PBEsol predicts that PdAuCuSn2 (space group P3m1, No. 156) (remark: without LO-TO splitting) has a highest zone-center phonon frequency of 198 cm-1.
MACE-MPA-0 (machine-learned potential) gives TlAsSe2 (space group R3m) a bulk modulus of 29 GPa.
evGW0@r2SCAN gives Cs2CaCd2S4 (space group C2/m, No. 12) a calculated smallest direct gap of 3.580 eV.
DD-r2SCANH predicts that B3 BeS (+2% biaxial strain in the (111) plane, other dimensions held) has a calculated band gap of 4.69 eV. Experiment gives unstrained BeS (F-43m) a band gap of 5.5 eV.
SOGGA11 predicts that LiRbNa2S2 (space group P4mm, No. 99) has a formation energy of -0.69 eV/atom.
PET-OMat-S (machine-learned potential) gives Ca4La4IrRu (space group I4/mmm, No. 139) (-1% biaxial strain in the (001) plane) a volume of 36.3 Å³/atom.
SevenNet-0 (machine-learned potential) predicts that ZrRh2 (space group P6_3/mmc, No. 194) has a bulk modulus of 178 GPa.
M06-2X gives monoclinic Cu2GeS3 (space group Cc, No. 9) a calculated smallest direct gap of 4.205 eV. Experimentally, it has a band gap of 1.59 eV (exciton photoluminescence).